DFT results

At the RPBE level, Hg2 Pt1 (P4/mmm) shows a speed of sound for longitudinal waves of 2.72 km/s, a transverse acoustic velocity of 1.29 km/s and a Debye temp. of 146 K. Experiment gives it a Debye temperature of 167 K (tetragonal, from recoil-free fraction, two-phase HgPt + Hg2Pt sample, 199Hg Mössbauer spectroscopy). According to r2SCAN, sodium trititanate (P21/m) has a highest Γ phonon frequency (with NAC) of 953 cm⁻¹. At the r²SCAN+rVV10, corrected for spin-orbit coupling level, Ni12 P7 Yb2 (P-6) shows a formation energy per atom of -0.80 eV atom⁻¹. According to PET-OMATPES (a learned potential that was trained on r²SCAN), at its own relaxed structure and not DFT's, In3 Lu5 (P63/mcm) has a V/N of 26.9 Å³/atom. At the PBEsol level, rock-salt ytterbium phosphide shows an a-axis length of 5.516 Å. Measurements on YbP (Fm-3m) find a = 5.555 Å (NaCl type). At the vdW-DF3-opt2 level, ferruccite (sodium fluoroborate) (Cmcm) shows an a-axis length of 6.789 Å, a cell parameter along the b axis of 6.126 Å and a length of lattice vector c of 6.797 Å. When it is measured, a = 6.837, b = 6.262, c = 6.792 Å (diffraction, on the paper's own axes). At the optB86b-vdW level, cesium iodate (R3m) shows a V/N of 19.9 Å³/atom. In the lab, it shows a volume of 20.37 Å³/atom (296 K, diffraction). At the B3LYP level, antifluorite Li2Se (Fm-3m) shows a calculated Eg of 4.44 eV. At the B3LYP level, iron monoaluminide (Pm-3m) (remark: in its own antiferromagnetic order) shows a magnetic moment of 0.00 μB per atom. At the r2SCAN level, ZnAl2O4 spinel (Fd-3m) shows an isotropic modulus of rigidity of 110 GPa, a polycrystalline Young's modulus E of 281 GPa, a Poisson coefficient ν in the isotropic approximation of 0.279, a C11 of 306 GPa, a C12 of 166 GPa and a C13 of 166 GPa. In the lab, it shows a shear modulus of 95.1 GPa (gahnite, Voigt-Reuss-Hill average, Brillouin scattering), a Young's modulus of 242 GPa (spinel, ceramic, fully dense), a C11 of 295 GPa (spinel, single crystal, 298 K, Brillouin scattering) and a C12 of 163 GPa (spinel, single crystal, 298 K, Brillouin scattering). According to BEEF-vdW, Tl2Cu2SnS4 (Ibam) has a formation energy per atom of -0.35 eV atom⁻¹. At the r²SCAN+D4 level, columbite magnesium niobate shows a low-frequency dielectric constant of 21.4. As measured, it has a static permittivity of 21.4 (ceramic, microwave frequency). At the PBE+D3 level, 1T-titanium diselenide (P-3m1) shows a C33 of 57.9 GPa, a C44 of 21.6 GPa and a C66 of 45.8 GPa. Experimentally, TiSe2 (P-3m1) has a C33 of 39 GPa, a C44 of 14.3 GPa (trigonal, single crystal, inelastic neutron scattering) and a C66 of 39 GPa (trigonal, single crystal, inelastic neutron scattering). According to PBE+D3, AuBe5-type ZrNi5 has a magnetic moment of 0.08 μB per atom. According to r²SCAN+U, at 300 K with vibrations, barium manganese fluoride (Cmc21) has a V/N of 16.2 Å³/atom. In experiments on it, the volume is 15.93 Å³/atom (255 K, diffraction). At the r²SCANh level, berthierite (FeSb2S4) (Pnma) (remark: in its own antiferromagnetic order) shows a magnetic moment of 0.00 μB per atom. According to revPBE+D3, scheelite-type CaMoO4 (I41/a) has a formation energy per atom of -2.48 eV atom⁻¹. As measured, it has a formation enthalpy of -1546 kJ/mol (298 K, Kubaschewski's thermochemical tables). According to BLYP, C16 copper dialuminide has a V/N of 15.6 Å³/atom. When it is measured, the volume is 14.96 Å³/atom (diffraction). According to MS2, TiAl3-type VPt3 has a formation energy per atom of -0.51 eV atom⁻¹. As measured, VPt3 (I4/mmm) has a formation enthalpy of -110 kJ/mol (direct synthesis calorimetry at 1473 K). According to MS2, B2 cesium iodide has a formation energy per atom of -1.64 eV atom⁻¹. Measurements on it find a formation enthalpy of -336.7 kJ/mol (B2, 298 K). According to r2SCAN, Fe2GeO4 (Fd-3m) has an atomization energy per atom of 5.06 eV atom⁻¹. According to r²SCAN+D3, cubic Laves phase ScNi2 has a Sc spin moment of 0.00 Bohr magnetons and a Ni spin moment of 0.00 Bohr magnetons. At the revPBE+D3 level, Ce1 Cl1 O4 W1 (Pc) (remark: D3 may have made this false) shows a formation energy per atom of -2.50 eV atom⁻¹. According to r2SCAN, NaCl-type lithium hydride has a speed of sound for longitudinal waves of 10.8 km/s, a transverse acoustic velocity of 7.35 km/s and a Debye temp. of 1186 K. In the lab, it shows a longitudinal speed of sound of 10.05 km/s (polycrystal, 298 K, 7Li isotope, ultrasound), a transverse speed of sound of 7.18 km/s (polycrystal, 298 K, 6Li isotope, ultrasound) and a Debye temperature of 1190 K (calorimetric, 7LiH, low-temperature value). According to MS2, ZnCr2O4 (Fd-3m) has a calculated smallest direct band-gap energy Eg,dir of 2.85 eV. According to r2SCAN, Ag1 Ti2 (I4/mmm) has an a-axis length of 2.936 Å and a length of lattice vector c of 11.887 Å. Experiment gives it a = 2.96, c = 11.85 Å (MoSi2 type (C11b), converted to the accepted unit cell). According to LAK, cubic mercury telluride (F-43m) has a V/N of 37.9 Å³/atom. When it is measured, the volume is 33.50 Å³/atom (diffraction). At the PBE0 level, AuCd-type MoPt shows an a-axis length of 4.445 Å, a cell parameter along the b axis of 2.713 Å and a length of lattice vector c of 4.943 Å. Experimentally, it has a = 4.475, b = 2.729, c = 4.914 Å (on the paper's own axes). At the AM05 level, manganese metasilicate (P21/c) shows an incompressibility of 60 GPa. As measured, it has a bulk modulus of 102 GPa (clinopyroxene P21/c). According to revPBE+D3, Eu1 Ga2 Se4 (Fddd) has an a-axis length of 12.711 Å, a cell parameter along the b axis of 21.006 Å and a length of lattice vector c of 21.135 Å. In the lab, it shows a = 12.736, b = 21.336, c = 21.579 Å (diffraction, on the paper's own axes). According to AM05, bismuth oxyselenide (I4/mmm) has a calculated Eg of 0.45 eV. According to AM05, bromargyrite (silver bromide) has an a-axis length of 5.706 Å. Experimentally, it has a = 5.77 Å (fcc).